Calculated properties

We ran revTPSS on a (110) slab of B2 TiZn (10.9-Å-thick slab) (remark: doubtful: it includes the strain energy of another functional's geometry) and found that its surface formation energy is 2.24 J m-2.
When triclinic NbWSi4 (space group P-1) is calculated with LAK, the density of states N(E) averaged over approximately EF ± 0.4 eV is 0.235 states/eV per atom.
We ran HSE06@PBE on the (010) surface of BeCd4Se2Te3 (space group Cm) (6.5 Å film) and found that its calculated direct band gap is 2.339 eV.
We ran PET-OMat-S (machine-learned potential) on a (110) slab of tetragonal AuInSn2 (space group P4/mmm) (7.3-Å-thick slab) and found that its surface formation energy is 0.33 J m-2.
We ran LDA on a sheet of BN and found that its CBM depth below vacuum is 1.47 eV.
When a sheet of BiSbTe3 is calculated with PW91, the CBM depth below vacuum is 4.11 eV.
When a neutral Ga monovacancy (6-fold site) in rhombohedral GaAlO3 (space group R3m) (40-atom host supercell) is calculated with r²SCAN, the calculated max. energy gap near EF is 2.346 eV and the calculated HOMO-LUMO energy gap ΔEHL is 0.000 eV. As measured, GaAlO3 (alloy, R-3c) has a band gap of 6.45 eV (film, XPS energy-loss onset).
We ran LDA on Hf2CSn MAX phase (remark: doubtful) and found that its density of states N(E) averaged over approximately EF ± 0.4 eV is 0.309 states/eV per atom.
When N substituting for B in AlB2-type HfB2 (space group P6/mmm) (under +1.6% of biaxial strain in the (0001) plane, 1 in 16) is calculated with PBE (remark: doubtful: it includes the strain energy of another functional's geometry), the ΔE_sub is 3.65 eV.
When the (001) surface of YNbO4 (space group P2/c) (5.3 Å film) is calculated with r²SCAN, the surface formation energy is 0.99 J m-2.
We ran MACE-MPA-0 (machine-learned potential) on CuAu-ordered InGaSb2 and found that its volume per atom is 32.9 Å3/atom.
We ran PBEsol on a neutral F interstitial defect in orthorhombic SnGeO4 (space group Cmmm) (24-atom host supercell) and found that its largest host-atom relaxation distance is 0.912 angstrom.